Simulation summary

Q: What does PBEsol give for InAl₂PAs₂ (space group I4̄m2) (pressurized to 1 GPa)?
A: The volume is 23 Å³/atom.

Q: What does PBE give for ordered Ga₀.₅Al₀.₅N (space group P3m1)?
A: The hole mass (harmonic mean over directions) is 0.659 m_e.

Q: What does PET-OMat-S (machine-learned potential) give for PtPd₃Ni₂Si₃ (platinum palladium nickel silicide) (space group Amm2)?
A: The volume is 13 Å³/atom.

Task: estimate the PBE result for NaBiTi₂O₆ (sodium bismuth titanium oxide) (space group P4mm) (remark: without LO-TO splitting).
Answer: highest zone-center phonon frequency 769 cm-1

Task: estimate the PET-OMat-S (machine-learned potential) result for the In-Ag-Bi compound In₂Ag₃Bi₂ (space group C2/m).
Answer: volume 25 Å³/atom

Q: What does PBEsol give for CuPt-ordered In₀.₅Ga₀.₅Sb?
A: The elastic constant C44 is 21.65 GPa, the Poisson's ratio (Hill average) is 0.283, the Vickers hardness (empirical estimate) is 3.547 GPa, the longitudinal speed of sound in a polycrystal is 3.713 km/s, the transverse speed of sound in a polycrystal is 2.044 km/s and the elastic Debye temperature is 214.5 K.

Task: estimate the PET-OMAD-S (machine-learned potential) result for NaNCO (space group R3m).
Answer: volume 14 Å³/atom
Experiment gives NaNCO (R3m) a volume of 13.93 Å³/atom (diffraction).

Task: estimate the MACE-MPA-0 (machine-learned potential) result for Mg₂PBr (space group R3̄m).
Answer: formation energy -1.0 eV/atom